Simulation summary

| compound | space group | system | functional | remark | result | observed |
|---|---|---|---|---|---|---|
| tetragonal Ti4SnGeAs2Te4 | I-42m | - | rVV10 | - | average DOS within approximately ±0.4 eV of the Fermi level 0.640 states/eV per atom; Hill-averaged shear modulus GH 38.91 GPa; Hill-averaged Young's modulus 100.3 GPa; maximum zone-centre vibrational frequency of the computational cell 243.9 cm⁻¹; Poisson's ratio (Voigt–Reuss–Hill average) 0.289 | - |
| monoclinic Na3RbAg2Bi2 | Pm | - | DFT-HSE06 | - | Na-site bond length averaged over the 15 nearest neighbours 3.789 angstrom | - |
| CsRb2TaSe4 | I-42m | on the lattice of CsRb2TaPo4 | DFT-HSE06 | - | calculated band gap Eg 3.0 eV | - |
| tetragonal GaAl3N4 | P-4m2 | +2% biaxial strain in the (100) plane, other dimensions held | DFT-r2SCAN | - | ΔE vs. the undeformed cell 12.92 meV per atom; mean in-plane stress (negative in compression) 9.597 GPa | - |
| hexagonal WZrGe2 | P-6m2 | on the lattice of WTiGe2 | optB88-vdW | doubtful | average DOS within approximately ±0.2 eV of the Fermi level 0.568 states/eV per atom | - |
| Ga2S2Te | I41md | - | vdW-DF3-opt1 | - | cell volume per atom 25 Å³/atom | - |
| orthorhombic Cs2Pb2I3Cl2Br | Amm2 | - | DFT-r2SCAN | - | hole effective mass mh* harmonically averaged over directions 0.233 m₀; maximum zone-centre vibrational frequency of the computational cell 215.7 cm⁻¹ | - |
| orthorhombic V3B4 | Immm | - | PET-OMat-S (machine-learned potential) | without LO-TO splitting | highest phonon wavenumber at q = 0 (without LO–TO splitting) 884 cm⁻¹ | - |
| rhombohedral Ga6AlSb7 | R3m | - | PET-MAD-S 1.6 (machine-learned potential) | - | elastic modulus C44 24.04 GPa; Poisson's ratio (Voigt–Reuss–Hill average) 0.263; Vickers hardness HV from an empirical formula 4.186 GPa; polycrystalline longitudinal sound velocity 4.028 km/s; polycrystalline transverse sound velocity 2.285 km/s; elastic Debye temperature θD 246.2 K | - |
| rhombohedral La6IrO12 | R-3 | - | DFT-PBEsol | doubtful | me* 3.03 m₀ | - |
| tetragonal TaPd | P4/mmm | - | WC | - | elastic Debye temperature θD 309.2 K | - |
| hexagonal ZrAuIn | P63mc | - | DFT (LDA) | - | heat of formation -0.5 eV/atom | - |
| tetragonal KNa4CuO2Se | P4/mmm | - | DFT-PBEsol | - | lowest zone-center optical phonon frequency (negative if imaginary) 70.58 cm⁻¹; average high-frequency dielectric constant 3.644; direction-averaged n(0) 1.909 | - |
| rhombohedral double perovskite Ba2BiTaO6 | - | +2% biaxial strain in the (10-10) plane, other dimensions held | BLYP | doubtful: the cells may differ in a second way, such as a distortion that only some of them made, so their differences needn't come from the stated change | calculated band gap Eg 2.7 eV | Ba2BiTaO6 (R-3): band gap = 3.2 eV (film, 40 nm, optical absorption) |
| tetragonal Fe2CoPtNi2 | P4mm | -2.4% biaxial strain in the (110) plane | optB88-vdW | - | net magnetization 1.4 μB/atom | - |
| orthorhombic Na3Ba2CaP2Bi | Amm2 | - | r2SCAN+D4 | doubtful | average high-frequency dielectric constant 8.153; direction-averaged n(0) 2.855 | - |